Calculated properties

[DFT-r2SCAN] In6P4AsSb (P3m1): unit-cell parameter a = 4.262 Å, c-axis lattice parameter = 21.11 Å, mass density = 5.047 g/cc, mean nearest-neighbour (NN) spacing = 2.596 Å, min. In–1NN distance = 2.566 Å, maximum first-shell In–neighbour separation r_max = 2.834 Å
[DFT-HSE06] magnesium tin selenide (MgSn5Se6) (C2/m): unit-cell parameter a = 7.309 Å, b = 12.57 Å, c-axis lattice parameter = 7.312 Å, mass density = 5.719 g/cc, mean nearest-neighbour (NN) spacing = 2.848 Å, cell angle beta (conventional cell) = 109.3 degrees
[DFT-PBEsol] intermetallic Hf4Ta4MnRu7 (P-43m): unit-cell parameter a = 6.318 Å, mass density = 14.48 g/cc, mean nearest-neighbour (NN) spacing = 2.721 Å
[DFT-r2SCAN] intermetallic V2Pd3 (I4/mmm), +1.5% uniaxial strain along [110]: unit-cell parameter a = 2.710 Å, c-axis lattice parameter = 19.31 Å, mass density = 9.867 g/cc, mean nearest-neighbour (NN) spacing = 2.647 Å, min. Pd–1NN distance = 2.633 Å, maximum first-shell Pd–neighbour separation r_max = 2.885 Å
[DFT-r2SCAN] Sn2Ge3C (Cm): unit-cell parameter a = 13.10 Å, b = 3.952 Å, c-axis lattice parameter = 5.643 Å, mass density = 5.861 g/cc, mean nearest-neighbour (NN) spacing = 2.236 Å, cell angle beta (conventional cell) = 114.9 degrees
[DFT-PBEsol] strontium iron selenide (SrFe2Se4) (I4/m), +0.8% biaxial strain in the (001) plane: unit-cell parameter a = 7.623 Å, c-axis lattice parameter = 5.170 Å, mass density = 5.696 g/cc, mean nearest-neighbour (NN) spacing = 2.385 Å, min. Se–1NN distance = 2.239 Å, maximum first-shell Se–neighbour separation r_max = 2.239 Å
[DFT-r2SCAN] intermetallic RhSn2 (Cmce), -2% uniaxial strain along [100]: unit-cell parameter a = 12.06 Å, b = 6.361 Å, c-axis lattice parameter = 6.358 Å, mass density = 9.268 g/cc, mean nearest-neighbour (NN) spacing = 2.750 Å, min. Rh–1NN distance = 2.735 Å; vs observed: unstrained RhSn2 (CoGe2 type): density 9.39 g/cm³ (low-temperature form)
[DFT-HSE06] GeHfO3 (Pm-3m): unit-cell parameter a = 4.076 Å, mass density = 7.337 g/cc, mean nearest-neighbour (NN) spacing = 2.207 Å, min. Ge–1NN distance = 2.882 Å, maximum first-shell Ge–neighbour separation r_max = 2.882 Å
[DFT-r2SCAN] AlGaInScAs4 (Pm), at 0.5 GPa: unit-cell parameter a = 7.274 Å, b = 4.126 Å, c-axis lattice parameter = 7.278 Å, mass density = 4.545 g/cc, mean nearest-neighbour (NN) spacing = 2.506 Å, min. Ga–1NN distance = 2.464 Å
[DFT-r2SCAN] CoNi7Si2Ge2 (Pm), at 15 GPa: unit-cell parameter a = 4.882 Å, b = 3.654 Å, c-axis lattice parameter = 6.987 Å, mass density = 8.943 g/cc, mean nearest-neighbour (NN) spacing = 2.282 Å, min. Ge–1NN distance = 2.296 Å
[DFT-PBEsol] tetragonal strontium titanate: unit-cell parameter a = 5.496 Å, c-axis lattice parameter = 7.816 Å, mass density = 5.162 g/cc, mean nearest-neighbour (NN) spacing = 2.088 Å, min. Sr–1NN distance = 2.632 Å, maximum first-shell Sr–neighbour separation r_max = 2.885 Å; vs observed: a = 5.507, c = 7.796 Å (50 K); SrTiO3 (Pm-3m): density 5.12 g/cm³ (293 K)
[DFT-PBEsol] lanthanum iron scandium selenide (La2FeScSe6) (Fm-3m), at 3 GPa: unit-cell parameter a = 9.586 Å, mass density = 6.428 g/cc, mean nearest-neighbour (NN) spacing = 2.532 Å, min. Fe–1NN distance = 2.291 Å, maximum first-shell Fe–neighbour separation r_max = 2.291 Å, ΔV/V0 = -3.396 %
[DFT-PBEsol] lutetium scandium aluminum nitride (Lu3Sc3Al2N) (Fmm2): unit-cell parameter a = 8.889 Å, b = 9.080 Å, c-axis lattice parameter = 8.996 Å, mass density = 6.657 g/cc, mean nearest-neighbour (NN) spacing = 2.416 Å
[HSE06+D3] C6H12 (P2_1/c), at 1 GPa: unit-cell parameter a = 5.122 Å, b = 10.75 Å, c-axis lattice parameter = 9.908 Å, mass density = 1.111 g/cc, mean nearest-neighbour (NN) spacing = 1.091 Å, min. C–1NN distance = 1.089 Å; vs observed: C6H12 (P21/c): a = 5.393 Å (single crystal, 110 K, single-crystal X-ray diffraction, on the paper's own axes)
[DFT-r2SCAN] Ga5NAs2Sb2 (R3m): unit-cell parameter a = 4.005 Å, c-axis lattice parameter = 49.28 Å, mass density = 5.502 g/cc, mean nearest-neighbour (NN) spacing = 2.349 Å
[DFT-PBEsol] Ge6Si5C5 (Cm), at 2 GPa: unit-cell parameter a = 13.61 Å, b = 3.074 Å, c-axis lattice parameter = 12.65 Å, mass density = 4.625 g/cc, mean nearest-neighbour (NN) spacing = 1.936 Å, min. Si–1NN distance = 1.853 Å
[DFT-r2SCAN] VCrMnGe (F-43m) (remark: doubtful): unit-cell parameter a = 5.828 Å, mass density = 7.733 g/cc, mean nearest-neighbour (NN) spacing = 2.524 Å
[DFT-r2SCAN] Cu4SiGeTe6 (Cm), -2.4% biaxial strain in the (100) plane: unit-cell parameter a = 7.364 Å, b = 12.28 Å, c-axis lattice parameter = 7.112 Å, mass density = 6.061 g/cc, mean nearest-neighbour (NN) spacing = 2.524 Å, min. Ge–1NN distance = 2.576 Å
[HSE06+D3] C2H4O2SSe (Pc): unit-cell parameter a = 5.708 Å, b = 5.407 Å, c-axis lattice parameter = 8.852 Å, mass density = 2.371 g/cc, mean nearest-neighbour (NN) spacing = 1.278 Å, cell angle beta (conventional cell) = 118.7 degrees; vs observed: a = 5.62, b = 5.429 Å (single crystal, 173 K, single-crystal X-ray diffraction, on the paper's own axes)
[DFT-r2SCAN] intermetallic La2Pd4Pt2Ga (C2/m): unit-cell parameter a = 9.860 Å, b = 5.747 Å, c-axis lattice parameter = 6.249 Å, mass density = 11.25 g/cc, mean nearest-neighbour (NN) spacing = 2.634 Å, cell angle beta (conventional cell) = 104.2 degrees
[DFT-HSE06] indium aluminum antimonide (In7AlSb8) (Amm2): unit-cell parameter a = 9.192 Å, b = 9.194 Å, c-axis lattice parameter = 12.97 Å, mass density = 5.467 g/cc, mean nearest-neighbour (NN) spacing = 2.781 Å, min. In–1NN distance = 2.815 Å
[HSE06+D3] AlSCl (R3m), -0.8% uniaxial strain along [11-20]: unit-cell parameter a = 3.624 Å, c-axis lattice parameter = 18.88 Å, mass density = 2.203 g/cc, mean nearest-neighbour (NN) spacing = 2.149 Å, min. Al–1NN distance = 2.076 Å, maximum first-shell Al–neighbour separation r_max = 2.301 Å; vs observed: unstrained AlSCl (orthorhombic): density 1.87 g/cm³
[DFT-HSE06] Ba3OS2 (P-3m1), P3m1 order with 33% unlike pairs: unit-cell parameter a = 4.302 Å, c-axis lattice parameter = 10.66 Å, mass density = 4.781 g/cc, mean nearest-neighbour (NN) spacing = 3.017 Å
[DFT-r2SCAN] intermetallic TiAlRu (Pmma): unit-cell parameter a = 12.19 Å, b = 3.853 Å, c-axis lattice parameter = 7.667 Å, mass density = 6.487 g/cc, mean nearest-neighbour (NN) spacing = 2.596 Å